Calculated properties

Crystal  Space group  Case  Theory  Remark  Computed bandgap energy [eV]  measured
CaFCl  P6₃/mmc  -  DFT (LDA)  -  5.21  -
ZnSiO3  C2/m  -1.5% uniaxial strain along [010]  HSE06@PBE  -  4.79  -
Cs2AgBiCl6  P4/mmm  at 6 GPa  DFT (PBE)  -  0.00  Cs2AgBiCl6 (cubic double perovskite, Fm-3m) at ambient pressure: band gap = 2.77 eV (powder, optical absorption)
Zn8S7Se  Pm  +1.5% uniaxial strain along [010]  HSE06@PBE  -  2.91  -
Li₂ZrTeO₆  R3  -  hybrid DFT (HSE06)  -  4.76  optical gap = 4.06 eV (at an unstated temperature)
tin(II) bromide  P3̄m1  -  rev-vdW-DF2  -  1.80  SnBr2 (Pnma): band gap = 3.4 eV (powder, 300 K, diffuse reflectance)
NbO2  I41/a  +1.5% biaxial strain in the (001) plane  DFT (PBEsol)  doubtful: the gap is so narrow that the bands may be crossed or inverted  0.03  NbO2 (distorted rutile (low-temperature tetragonal), I41/a): band gap = 0.57 eV (film, 20 nm, FTIR reflectance and transmittance)
cubic titanium disulfide  -  biaxially strained by +2.25% in the (001) plane, cell otherwise fixed  LDA (VWN)  -  0.00  unstrained TiS2 (CdI2 type, P-3m1): band gap = 0.3 eV (single crystal)
Mg₃PbF₈  Cmmm  -  HSE06@PBE  -  5.02  -
defect chalcopyrite zinc gallium selenide  -  (001) biaxial strain, ε = -2%  DFT (r2SCAN)  -  2.05  unstrained ZnGa2Se4 (defect chalcopyrite, I-4): band gap = 2.2 eV (298 K, approximate)
Hf₃TiO₈  Amm2  -  HSEsol  -  4.23  -
TaNbP₄  Cm  +1.2% uniaxial strain parallel to [100]  LAK  -  0.00  -
CdTiN2  R-3m  -  HSEsol  -  1.77  -
SnBi₂Se₄  Fmmm  -  DFT (LDA)  -  0.00  -
SnSiGe₂O₈  P1̄  biaxially strained by +1% in the (001) plane, cell otherwise fixed  HSE06@PBE  -  3.52  -
Sc₂BiO₄I  P4/mmm  -  GW (G0W0@PBEsol)  -  3.83  -